## orthorhombic Ti3PN (Cmcm)
HSE06 results
density of states within about 0.2 eV of the Fermi level: 0.320 states/eV per atom

## cubic CaAlF6 (Fm-3m), neutral calcium-on-aluminum antisite (CaAl), 32-atom cell, chemical potentials of the pure elements
vdW-DF-cx results
remark: doubtful: it includes the strain energy of another functional's geometry
formation energy: 6.44 eV

## tetragonal FePt2Ni (P4/mmm), cadmium replacing nickel (CdNi), 25% Cd substitution
BLYP results
density of states within about 0.4 eV of the Fermi level: 0.929 states/eV per atom
spin polarisation near the Fermi level: -60.79 %
net spin moment of the cell: 17.62 μB
largest spin moment on one atom: 3.202 μB

## tetragonal ordered In0.75Al0.25P (I-42m)
PBE0-1/3 results
calculated widest gap near the Fermi level: 3.149 eV
calculated gap between filled and empty levels: 3.149 eV
observed: In0.75Al0.25P (alloy, P63mc): band gap = 2.05 eV (nanostructure, 300 K, cathodoluminescence)

## tetragonal EuRhSi3 (I4mm)
MACE-MPA-0 (machine-learned potential) results
volume: 17.8 Å³/atom

## ZrS2 (R-3m), sheet, 4 layers
HISS results
electron affinity: 5.29 eV

## orthorhombic ordered Ta0.75Nb0.25O2F (Pmm2)
PBEsol results
energy of mixing from TaO2F and NbO2F in the Imma structure: -0.833 meV/atom

## cubic Ca6HfO8 (Fm-3m)
LDA results
hole mass (harmonic mean over directions): 1.276 m_e

## Pd5Al6 (C2/m), neutral Pd-on-Al antisite (13-fold site), 33-atom cell
r²SCAN results
mean outward shift of the defect site's first shell of neighbours: 0.014 Å
largest shift of a host atom: 0.198 Å

## monoclinic YAl2In3Te6 (C2/m)
HSE06 results
calculated band gap: 0.00 eV

## Pt5S3Se5Te2 (P3m1), O substituting for S (site 3 of 3), 1 in 9
SOGGA results
density of states within about 0.4 eV of the Fermi level: 0.291 states/eV per atom

## Ba5Ga5Sn (P-6m2), Pb substituting for Sn, 1 in 4
PET-OMAD-S (machine-learned potential) results
substitution energy: 0.19 eV

## orthorhombic ordered Hg0.4Zn0.6Se0.8Te0.2 (Imm2)
Stillinger-Weber (force field) results
volume: 25.8 Å³/atom

## hexagonal lanthanum indate (P6_3/mmc)
HSE06 results
calculated widest gap near the Fermi level: 3.676 eV
calculated gap between filled and empty levels: 3.676 eV

## tetragonal MoCu5 (P4/mmm)
PBEsol results
remark: doubtful
density of states within about 0.4 eV of the Fermi level: 0.472 states/eV per atom

## (110) tetragonal Fe2HfF8 surface (I-42m), thickness t = 3.5 Å
HSE06 results
surface energy: 0.74 J/m2

## monoclinic ordered Mg0.4Zn0.6S0.8Se0.2 (Cm)
r²SCAN results
hole mass (harmonic mean over directions): 0.586 m_e

## rhombohedral YFeGe2 (R-3m), neutral germanium-on-iron antisite (GeFe), cell size N_atoms = 32
N12 results
remark: not the ground state
density of states within about 0.4 eV of the Fermi level: 0.755 states/eV per atom
spin polarisation near the Fermi level: -20.96 %
net spin moment of the cell: 5.537 μB
largest spin moment on one atom: 1.325 μB

## (010) monoclinic TiCoSi surface (P2_1/m), thickness t = 3.6 Å
PBEsol results
work function: 3.93 eV

## trigonal Ta2Mo3CrC6 (P3m1), neutral tantalum vacancy defect (VTa) (site 1 of 2), cell size N_atoms = 48
r2SCAN-L results
density of states within about 0.4 eV of the Fermi level: 0.408 states/eV per atom

## tetragonal LaPdGeN (P4/nmm), carbon replacing nitrogen (CN), 1/8 substitution
r²SCAN results
density of states within about 0.4 eV of the Fermi level: 0.363 states/eV per atom

## monoclinic YLuCl2Br4 (C2)
LDA results
calculated band gap: 3.70 eV

## orthorhombic barium hexafluorohafnate (Cmme)
G0W0+BSE results
binding energy of the lowest direct exciton: 2.288 eV
energy of the lowest bright exciton: 9.248 eV
refractive index at 589 nm with excitons: 1.555

## (110) monoclinic ZnGa4Al5 surface (P2/m), thickness t = 8.1 Å
LDA results
work function: 4.41 eV